Simulation summary

| crystal | space group | case | observed | theory | volume [Å³ per atom] |
|---|---|---|---|---|---|
| inverse spinel nickel aluminate | Imma | - | - | r2SCAN+U | 9.5 |
| Bi₀.₇₅Sb₁.₂₅S₃ | Pnma | configurationally random alloy | - | r2SCAN+rVV10 | 24.9 |
| Nb₂IrTe₆ | C2/m | - | - | r2SCAN+rVV10 | 26.6 |
| Bi₂RuO₆ | C2/m | - | - | r2SCAN | 13.2 |
| Sr₄Se₃ | R3̄m | - | - | r2SCAN+rVV10 | 34.3 |
| SrZnO2 | Pnma | - | volume = 13.90 Å³/atom (diffraction) | r2SCAN | 13.8 |
| Ti₀.₇₄₄Zr₀.₂₅₆S₂ | P3̄m1 | configurationally random alloy | - | r2SCAN+rVV10 | 20.2 |
| ordered Sc₀.₁₂₅Ga₀.₈₇₅N | Cm | - | - | r2SCAN | 11.7 |
| Pb0.756Cd0.244S | Fm-3m | random alloy | - | r2SCAN+rVV10 | 24.7 |
| LaMgGeBr | R3̄m | - | - | r2SCAN+rVV10 | 28.7 |
| Bi₂Te₁.₈₆₇Se₁.₁₃₃ | R3̄m | configurationally random alloy | - | r2SCAN+rVV10 | 32.9 |
| CuGaTe1.5Se0.5 | I-42d | random alloy | - | r2SCAN+rVV10 | 25.5 |